DFT results

According to DFT (r2SCAN), lutetium tantalum oxide (LuTaO₄) in I4₁/amd has a compression modulus of 149 GPa.
At the PBEsol+DMFT at 600 K level, ordered CrBr₀.₅Cl₁.₅ in Pm (double counting: following, kelvin: 600) shows a proportion of states on the magnetic ions at the poorer edge of the DMFT band gap, defined as 0 if the gap is absent or set by a broad band of 75 % and a mean persistent Cr moment (DMFT) of 4.0 μB.
At the DFT (r2SCAN) level, FeCo₅Pt₂ intermetallic in P4/mmm shows a formation energy ΔEcp relative to the most competing phases of 41 meV atom⁻¹ and a DOS(EF) of 0.71 per eV per atom.
At the DFT (r2SCAN) level, kotoite-type Mn₃B₂O₆ shows a magnetic moment per atom of 0.00 μ_B/atom.
According to r²SCAN+U, LiSbSiO₄ in P1 has a formation enthalpy of -2.37 eV/atom.
According to DFT (r2SCAN), Ba₄LiAsSe₃ in P3m1 has a calculated bandgap of 1.47 eV.
Measurements on LiBF4 (orthorhombic) find a formation enthalpy of -1876 kJ/mol (298.15 K). According to hybrid DFT (HSE06), LiBF₄ in I4₁/amd has a formation enthalpy of -3.06 eV/atom.
According to DFT (r2SCAN), Pu₃Ga₄Al₅ intermetallic in P4/mmm has a formation enthalpy of -0.41 eV/atom.
According to DFT (r2SCAN), potassium silver oxide (KAgO₂) in Cmcm has a calculated density of 3.97 g/cm3, a formation energy ΔEcp relative to the most competing phases of 8 meV atom⁻¹ and an E_coh of 3.13 eV/atom.
According to hybrid DFT (HSE06), La2Mn2SiO7 in P-421m has a site magnetic moment (max.) of 3.86 μB, a saturation magnetization of 0.00 T and an energy of the lowest non-ferromagnetic order relative to the ferromagnetic state of -69 meV per magnetic atom.
At the DFT (r2SCAN) level, Li₃Na₂B₅O₁₀ in P2₁/c shows a cell volume per atom of 9.7 Å3/atom.
At the DFT (r2SCAN) level, NaCdPb intermetallic in Pnma shows a calculated density of 6.84 g/cm3, a formation energy ΔEcp relative to the most competing phases of 24 meV atom⁻¹, an E_coh of 1.82 eV/atom and a DOS(EF) of 0.32 per eV per atom.
At the PBE0 level, potassium nickel arsenide (K₂NiAs₂) in Cmcm shows a formation enthalpy of -0.54 eV/atom.
Experiment gives NiSr2TeO6 (C2/m) a volume of 12.33 Å³/atom (diffraction). According to DFT (r2SCAN), NiSr₂TeO₆ in P2₁/c has a cell volume per atom of 12.4 Å3/atom.
According to DFT (PBE), lutetium hafnium niobium oxide (LuHfNbO₆) in C2/c has a magnetic moment per atom of 0.00 μ_B/atom.
Experiment gives BiOBr (P4/nmm) a band gap of 2.75 eV. According to an optimally tuned hybrid with spin-orbit coupling, tetragonal BiOBr in P4/nmm has a calculated bandgap of 3.44 eV.